DFT results

Y$_5$Ge$_2$O$_{12}$ [C2/m, no. 12]; MACE-MPA-0 (machine-learned potential); G$_{Hill}$ 60.73 GPa; VRH-averaged elastic modulus E 160.3 GPa; Poisson's ratio (Voigt–Reuss–Hill average) 0.320; longitudinal sound velocity v$_l$ (polycrystalline) 6.675 km s⁻¹; speed of sound (shear waves, polycrystal) 3.438 km s⁻¹; θ$_D$ from elastic constants 483.8 K
Al5P2SbAs2 [C2]; PET-MAD-S 1.6 (machine-learned potential); G$_{Hill}$ 39.88 GPa; VRH-averaged elastic modulus E 99.80 GPa; ω$_{max}$(Γ) of the simulation cell 403.0 cm-1; mixing energy relative to Al$_5$P$_2$As$_3$ and Al$_5$P$_2$Sb$_3$ in the C2 structure 13.72 meV/atom; Poisson's ratio (Voigt–Reuss–Hill average) 0.251; empirical Vickers hardness estimate 6.021 GPa
intermetallic Zr$_4$PdZn [Cmmm, no. 65]; HSE; lowest zone-center optical phonon frequency (negative if imaginary) 34.36 cm-1
intermetallic AgAu$_2$ [C2/m, no. 12]; GGA-PBEsol; volume per atom 16.8 Å³ per atom
rhombohedral BiFeO$_3$ [R3c, no. 161], -1% biaxial strain parallel to (0001); MACE-MPA-0 (machine-learned potential); E(ε) − E(0) 2.381 meV/atom; direction-averaged in-plane stress σ$_{ip}$ (positive for tension) -2.925 GPa
magnesium arsenide MgAs$_2$ [I4$_1$22, no. 98]; GGA-PBEsol; lowest zone-center optical phonon frequency (negative if imaginary) 73.39 cm-1
Li$_2$ClI [I-42d, no. 122], -1.5% biaxial strain parallel to (001); GGA-PBEsol; volume per atom 25.2 Å³ per atom
strontium nickel hydride SrNiH$_6$ [R-3m, no. 166]; RPA@r²SCAN; formation energy from the elements -0.22 eV/atom
MgZnSe2 [R3m]; GGA-PBEsol; orientationally averaged refractive index in the long-wavelength limit 2.457
sodium actinium lutetium selenide Na$_2$AcLuSe$_4$ [P2/m, no. 10]; rMS-RPBEl; formation energy from the elements -1.67 eV/atom
CsKSb$_2$O$_4$ [C2, no. 5]; GGA-PBEsol (remark: doubtful: it relaxed to a cell whose proportions differ from the given one's by over 8%); compression modulus 20 GPa
FeC2N2S2 [C2/m], +1.5% uniaxial strain along [100]; r²SCAN+rVV10 (remark: not the ground state); computed bandgap energy 0.35 eV; vs lab value: unstrained FeC2N2S2 (C2/m): band gap 3.2 eV (powder, diffuse reflectance)